formula, symmetry, case, experiment, theory, remark, result
ε-FeSi-type NiSi, -, "(110) slab, 9.5-Å-thick slab", -, r²SCAN, -, surface energy 1.05 J/m2
AlN, No. 216, "(110) slab, 7.7-Å-thick slab", -, r²SCAN, -, average nearest-neighbor distance ⟨dNN⟩ 1.836 Å; distance between the top and bottom atomic planes of the slab 6.142 Å; smallest interatomic separation 1.779 Å
Ba₂GeSn₅, No. 38, -, -, PET-OMAD-S (machine-learned potential), -, shear sound speed (polycrystalline) 1.615 km s⁻¹; Debye temperature (elastic) 172.8 K
SSeSn, No. 12, "two-dimensional (2D) nanosheet, 1 monolayer", -, HSE06@PBE, -, electron affinity χ 5.00 eV
AlAuC₂N₄, No. 12, "(010) slab, 7.9-Å-thick slab", -, PBE, -, electron affinity χ 3.34 eV
Cs2NaScI6, Fm-3m, "(110) surface, 8.4 Å film", -, PBEsol, -, average nearest-neighbor distance ⟨dNN⟩ 3.079 Å; distance between the top and bottom atomic planes of the slab 7.823 Å; smallest interatomic separation 2.758 Å
WMo, Cmmm, "(010) surface, 11.2 Å film", -, PBEsol, doubtful: it includes the strain energy of another functional's geometry, surface energy 3.34 J/m2
GeN₄Si₂, No. 74, "neutral silicon monovacancy (4-fold site), 56-atom supercell, referenced to the pure elements", -, MACE-MPA-0 (machine-learned potential), -, energy of formation 6.40 eV
InLiTe₂, No. 156, "(112̄0) slab, 4.5-Å-thick slab", -, LDA, -, electron affinity χ 3.73 eV
Ga₄Na, No. 139, "(100) slab, 6.3-Å-thick slab", -, r²SCAN, -, surface energy 0.73 J/m2
Ge₃IrLa, No. 107, "indium substitutional on germanium (5-fold site), site fraction 1/15", -, PBE, -, substitution energy E_sub 0.77 eV
C₂HfSi, No. 156, "(112̄0) slab, 10.1-Å-thick slab", -, HSE06@PBE, -, electron affinity χ 2.10 eV
BiSbSe₂Te, No. 10, "two-dimensional (2D) nanosheet, 2-layer stack", "bulk BiSbSe2Te (alloy, R-3m): band gap 0.16 eV (300 K, onset of infrared transmittance)", HSE06@PBE, -, calculated band gap 0.90 eV
Hf₂LaNaO₆, No. 44, -, -, MACE-MPA-0 (machine-learned potential), -, heat of formation -3.44 eV atom⁻¹
AuInPdPt, No. 25, "(110) slab, 7.1-Å-thick slab", -, PBE, -, surface energy 0.85 J/m2
In, Im-3m, "(001) surface, 5.7 Å film", "In (phase not stated): mean surface energy 0.674 J/m² (high temperature, printed temperature unit doubtful)", PBEsol, doubtful: it includes the strain energy of another functional's geometry, surface energy 0.59 J/m2
Ge₂SeTe, No. 156, "neutral germanium monovacancy (site 4 of 6), periodic cell with 36 atoms", -, r²SCAN, -, calculated maximum gap around the Fermi energy 0.617 eV; calculated gap between the highest occupied and lowest unoccupied levels 0.000 eV
CoNiGeSi, P21/m, "(001) surface, 5.8 Å film", -, PBE, -, density of electronic states g(E) within roughly 0.2 eV on either side of the Fermi level 0.590 states/eV per atom
N₂NbTa, No. 36, "(110) slab, 4.1-Å-thick slab", -, r²SCAN, -, work function 2.95 eV
Mg₂STe, No. 8, "bismuth substitutional on tellurium, ε_biaxial = +2.4%, strain plane (112̄0) in the ordered-cell basis, doping level 1/8", -, MACE-MPA-0 (machine-learned potential), -, substitution energy E_sub 2.38 eV
rutile IrO₂, -, "iron substitutional on iridium, site fraction 1/8", -, LDA, -, density of electronic states g(E) within roughly 0.4 eV on either side of the Fermi level 0.505 states/eV per atom; spin polarization near EF -4.67 %; total spin moment ms of the cell 0.901 Bohr magnetons; max. atomic spin moment ms 0.890 Bohr magnetons
Ge₂O₈SiSn, No. 5, -, -, r²SCAN, -, heat of formation -2.01 eV atom⁻¹
O₂Ti, No. 62, -, O2Ti (P42/mnm): volume 10.40 Å³/atom (diffraction), PBE, -, V/N 17.0 Å³ per atom
Ge₄N₈SiSn, No. 12, "neutral tin on the germanium site (4-fold site), periodic cell with 28 atoms", -, LDA, -, calculated maximum gap around the Fermi energy 1.567 eV; calculated gap between the highest occupied and lowest unoccupied levels 1.567 eV
CrLiSSe, No. 160, "(112̄0) slab, 3.6-Å-thick slab", -, PET-OMat-S (machine-learned potential), -, surface energy 0.47 J/m2
GaO₄P, No. 82, "(100) slab, 4.9-Å-thick slab", -, SCAN, -, electron affinity χ 5.09 eV
Al₃AsInSb₃, No. 160, -, -, r²SCAN, doubtful: it includes the strain energy of another functional's geometry, heat of formation -0.32 eV atom⁻¹
O₆SnSr₂Zr, No. 123, -, -, PBEsol, -, average high-frequency dielectric constant 4.354; n∞ (orientational average) 2.087; birefringence (ne − no) -0.002
GeSSe₃Sn, No. 8, "two-dimensional (2D) nanosheet, 1 monolayer", -, PBE+D3(BJ), -, heat of formation -0.20 eV atom⁻¹
As₄B₈BiSb₃, No. 119, -, -, PET-OMat-S (machine-learned potential), -, shear sound speed (polycrystalline) 3.806 km s⁻¹; Debye temperature (elastic) 490.6 K
PbCaO2, Pmma, "(100) surface, 4.9 Å film", -, PBE, -, ionisation energy 3.68 eV
S₄SnTi, No. 8, "two-dimensional (2D) nanosheet, 1 monolayer", -, MACE-MPA-0 (machine-learned potential), doubtful: it includes the strain energy of another functional's geometry, heat of formation -0.76 eV atom⁻¹